{"formula": "CaPbF₄(010) slab", "sg": "P2₁/m", "case": "3.8-Å-thick slab", "xc": "HSE06@PBE", "calculated band gap [eV]": 6.48}
{"formula": "CsAg₃Cl₄", "sg": "Pm3̄m", "xc": "PBEsol", "elastic Debye temperature [K]": 156.8}
{"formula": "WVSe₄", "sg": "P6̄m2", "case": "neutral tungsten vacancy (Vac_{W}), pure-element reservoirs, 24-atom supercell", "xc": "r2SCAN", "remark": "doubtful: it includes the strain energy of another functional's geometry", "formation energy [eV]": 4.88}
{"formula": "ZnS", "sg": "P4₂/mnm", "case": "neutral zinc vacancy (VZn), periodic cell with 32 atoms", "xc": "revPBE", "remark": "doubtful: the moment doesn't fit the electron count, so bands are partly filled on this k-mesh", "net spin moment of the cell [μB]": 1.083, "largest spin moment on one atom [μB]": 0.176}
{"formula": "Zr4Al2CN", "sg": "P-3m1", "case": "P substituting for C, 1 in 4", "xc": "PBE", "remark": "doubtful: it includes the strain energy of another functional's geometry", "substitution energy [eV]": 0.27}
{"formula": "La6In2CO", "sg": "P4/mmm", "case": "N substituting for O, 1 in 4", "xc": "SevenNet-l3i5 (machine-learned potential)", "substitution energy [eV]": 2.76}
{"formula": "RbNa₂BO₃", "sg": "Pmmn", "xc": "HSE06@PBE", "calculated widest gap near the Fermi level [eV]": 4.933, "calculated gap between filled and empty levels [eV]": 4.933}
{"formula": "3R-InSe", "case": "2D sheet, 3-layer", "xc": "HSE06@PBE", "ionization energy [eV]": 5.81}
{"formula": "TiTa₂Al₉", "sg": "C2/m", "xc": "r2SCAN", "density of states within about 0.4 eV of the Fermi level [states/eV per atom]": 0.249}
{"formula": "hcp Mg", "case": "substitutional silver dopant (AgMg), doped with 6.25% silver", "xc": "PBEsol", "lattice constant a [Å]": 3.141, "lattice constant c [Å]": 5.076, "mean distance from the doped site to its 12 nearest neighbours [Å]": 3.078, "change in volume per atom [%]": -3.617}
{"formula": "Ga₂Al₂C₃(112̄0) slab", "sg": "R3̄m", "case": "6.7-Å-thick slab", "xc": "PBE", "electron affinity [eV]": 3.62}
{"formula": "L11 NiCu", "sg": "R-3m", "xc": "PBE", "density of states within about 0.2 eV of the Fermi level [states/eV per atom]": 0.841, "mean Fermi velocity [10⁵ m/s]": 3.513}
{"formula": "beta-TaNO", "sg": "P21/c", "case": "(001) surface, 5.2 Å film", "xc": "PBE", "mean distance to the nearest neighbour [Å]": 1.928, "distance between the film's outermost nuclei [Å]": 4.542, "shortest distance between two atoms [Å]": 1.909}
{"formula": "KScHf₂O₆", "sg": "Pmm2", "xc": "PBEsol", "calculated band gap [eV]": 3.56}
{"formula": "Cd₃F₂Br₃Cl", "sg": "Fmm2", "xc": "PBE", "remark": "doubtful", "hole mass (harmonic mean over directions) [m_e]": 1.657}
{"formula": "alpha-GeSe", "sg": "Pnma", "case": "2D sheet, 4-layer", "observed": "GeSe (Pnma): electron affinity = 4.27 eV (ionisation energy less the band gap)", "xc": "LDA", "electron affinity [eV]": 3.99}
{"formula": "pyrite-type IrO₂(110) slab", "case": "8.6-Å-thick slab", "xc": "r2SCAN", "surface energy [J/m2]": 2.30}
{"formula": "NiAs-type CrSb", "observed": "ordered moment = 2.7 μB (for Cr, 298 K, neutron diffraction)", "xc": "PBE", "density of states within about 0.4 eV of the Fermi level [states/eV per atom]": 0.565, "spin polarisation near the Fermi level [%]": 36.86, "largest spin moment on one atom [μB]": 2.856}
{"formula": "Ru₃Pt", "sg": "Imm2", "xc": "SevenNet-0 (machine-learned potential)", "volume [Å³/atom]": 14.4}
{"formula": "Sc2InAlO6", "sg": "R3", "case": "neutral In vacancy, 40-atom cell", "xc": "r2SCAN", "calculated widest gap near the Fermi level [eV]": 3.470, "calculated gap between filled and empty levels [eV]": 0.734}
{"formula": "Co(001) slab", "sg": "Fm3̄m", "case": "8.7-Å-thick slab", "observed": "Co (Fm-3m): mean surface energy = 2.282 J/m² (high temperature, near melting point)", "xc": "PBEsol", "surface energy [J/m2]": 2.98}
{"formula": "HfZr2CN2", "sg": "I4mm", "xc": "PBE", "volume [Å³/atom]": 12.3}
{"formula": "Au₃In", "case": "film with its surfaces parallel to the (100) planes, approximately 7 Å thick, with Co on the outermost Au sites", "xc": "PBEsol", "mean distance to the nearest neighbour [Å]": 2.541, "height between the outermost atoms [Å]": 4.747, "distance from a replaced site to the nearest atom of the rest of the film [Å]": 2.630}
{"formula": "TaW₂CN₂", "sg": "Cm", "case": "substitutional phosphorus impurity at the nitrogen site (PN) (next to 3 Ta and 3 W), doped with 8.33% phosphorus", "xc": "PBE", "density of states within about 0.4 eV of the Fermi level [states/eV per atom]": 0.281}
{"formula": "WMoSTe2Se", "sg": "Pmn21", "xc": "PET-OMAD-S+D3(BJ) (machine-learned potential)", "shear modulus (Hill average) [GPa]": 40.49, "Young's modulus (Hill average) [GPa]": 102.2, "highest zone-centre vibration of the computed cell [cm⁻¹]": 406.4, "energy of mixing from WMoSSe3 and WMoSTe3 in the Pmn21 structure [meV/atom]": -19.04, "Poisson's ratio (Hill average)": 0.262}
{"formula": "ordered K₀.₅Rb₁.₅NiO₂", "sg": "Amm2", "xc": "r2SCAN", "remark": "doubtful: it includes the strain energy of another functional's geometry", "formation energy [eV/atom]": -1.30}
{"formula": "Sc2InN3", "sg": "P-3m1", "case": "Sn substituting for In, 1 in 8", "xc": "SCAN", "calculated widest gap near the Fermi level [eV]": 1.162, "calculated gap between filled and empty levels [eV]": 0.000}
{"formula": "SnSSe", "sg": "C2/m", "observed": "SnSSe (alloy, P-3m1): band gap = 1.59 eV (nanostructure, diffuse reflectance)", "xc": "PBEsol", "calculated band gap [eV]": 0.63}
{"formula": "ordered Sc₀.₆Al₀.₄N", "sg": "Immm", "xc": "PBEsol", "volume [Å³/atom]": 10.1}
{"formula": "LaI3", "sg": "R-3", "case": "sheet, 1 layer", "observed": "bulk LaI3 (Cmcm): band gap = 3.3 eV", "xc": "HSE06@PBE", "calculated band gap [eV]": 5.14}
{"formula": "InGa4P3As2", "sg": "R3m", "case": "(11-20) surface, 8.0 Å film", "xc": "rev-vdW-DF2", "remark": "doubtful: it includes the strain energy of another functional's geometry", "surface energy [J/m2]": 0.70}
{"formula": "CoCrSi₂", "sg": "P2₁", "xc": "PBE", "calculated band gap [eV]": 0.00}